Computed values

Formula	Symmetry	System	measured	Functional	Remark	Result
monoclinic ordered Sc₀.₅Al₀.₅N	Cm	biaxially strained by -1.5% in the (010) plane, cell otherwise fixed	-	SCAN	-	m_e* 1.24 m₀
Se₄SnTi	-	isolated sheet	-	RPBE+SOC	-	N(E) within ~0.2 eV of E_F 0.201 states/eV per atom
stranskiite (As₂CuO₈Zn₂)	-	(010) in-plane biaxial strain of +0.75%	unstrained As2CuO8Zn2 (stranskiite, P-1): density 5.23 g/cm³ (printed as specific gravity)	DFT (PBEsol)	-	lattice parameter along the a axis 5.137 Å; b lattice parameter 5.294 Å; unit cell dimension c 6.788 Å; ρ_calc 4.944 g/cm³; average nearest-neighbor distance ⟨d_NN⟩ 1.767 Å; smallest first-neighbour distance of copper 1.905 Å
tetragonal ordered AlAs₀.₂₅Sb₀.₇₅	P-4m2	-	-	DFT (PBE)	-	c13 38.62 GPa; c33 80.95 GPa; c44 38.75 GPa
wurtzite aluminium antimonide	-	-	AlSb (F-43m): smallest direct gap 2.22 eV	GW (G0W0@PBE)	-	calculated lowest direct bandgap 1.677 eV
ZrTaCu2	P4mm	at 4 GPa	-	DFT (PBE)	-	average volume per atom 15.8 A^3/atom
Mo6PtAl	Pm-3	+1% uniaxial strain along [001]	-	DFT (PBEsol)	doubtful	N(E) within ~0.2 eV of E_F 0.607 states/eV per atom
VTiCN	P4/mmm	+1% uniaxial strain along [001]	-	DFT (PBEsol)	-	lattice parameter along the a axis 2.959 Å; unit cell dimension c 4.184 Å; ρ_calc 5.660 g/cm³; average nearest-neighbor distance ⟨d_NN⟩ 2.092 Å; smallest first-neighbour distance of carbon 2.092 Å; longest C–X distance (X = first-shell neighbor) 2.092 Å
tetragonal HfO₈Si₂Sn	I-4m2	-	-	DFT (PBEsol)	-	m_e* 0.39 m₀
tetragonal ordered Cd₀.₂Zn₀.₈S	I-4m2	-	-	MACE-MPA-0 (machine-learned potential)	-	c44 38.62 GPa
monoclinic LuO₁₄Sc₅Ta₂	C2	-	-	PET-MAD-S 1.6+D3(BJ) (machine-learned potential)	-	average volume per atom 11.6 A^3/atom
tetragonal In₃Na₅O₄	I4/mmm	-	-	DFT (r2SCAN)	-	N(E) within ~0.4 eV of E_F 0.325 states/eV per atom
α-cristobalite-like carbon dioxide	P4₁2₁2	-	CO2 (Pa-3): volume 14.82 Å³/atom (150 K, diffraction)	DFT (PBEsol)	-	average volume per atom 7.6 A^3/atom
orthorhombic AgIn₄Ni₆Pd	Pmm2	-	-	PW91	doubtful: it includes the strain energy of another functional's geometry	formation energy from the elements 0.03 eV/atom
monoclinic ordered Sn₀.₅Si₀.₅O₂	C2	(010) in-plane biaxial strain of -1.2%	-	DFT (PBEsol)	-	direction-averaged hole mass m_h (harmonic mean) 2.207 m₀
rhombohedral ordered Cd₀.₅Zn₀.₅SnO₃	R3	-	-	SevenNet-0 (machine-learned potential)	-	formation energy from the elements -1.50 eV/atom
orthorhombic CaCO₃ (calcium carbonate)	Pnma	(001) in-plane biaxial strain of +1.6%	unstrained CaCO3 (Pnma): volume 11.35 Å³/atom (diffraction)	DFT (r2SCAN)	-	average volume per atom 12.6 A^3/atom
Ga2AlSbAs2	I-4m2	-	-	DFT (r2SCAN)	-	calculated band gap 0.75 eV
Ti2TaNbRu4	P4/mmm	+2% uniaxial strain along [110], other dimensions held	-	DFT (r2SCAN)	-	average nearest-neighbor distance ⟨d_NN⟩ 2.714 Å; smallest first-neighbour distance of titanium 2.711 Å; longest Ti–X distance (X = first-shell neighbor) 2.724 Å
monoclinic GePdPtSi	Pm	[100] axis strained uniaxially by +1.6%	-	DFT (r2SCAN)	-	longest Ge–X distance (X = first-shell neighbor) 2.954 Å; mean strain normal to the load axis -0.558 %
rock-salt yttrium monoantimonide	Fm-3m	-	volume 29.28 Å³/atom (diffraction)	DFT (PBEsol)	-	average volume per atom 28.6 A^3/atom
hexagonal C₃GeNb₄	P6₃/mmc	-	-	PET-OMat-S (machine-learned potential)	-	formation energy from the elements -0.56 eV/atom
rhombohedral AgS₂Y	R-3m	same cell size and shape as NaYS₂	-	DFT (PBEsol)	-	calculated band gap 1.74 eV
rock-salt magnesium monosulfide	-	-	-	GW (G0W0@PBE)	-	calculated band gap 4.24 eV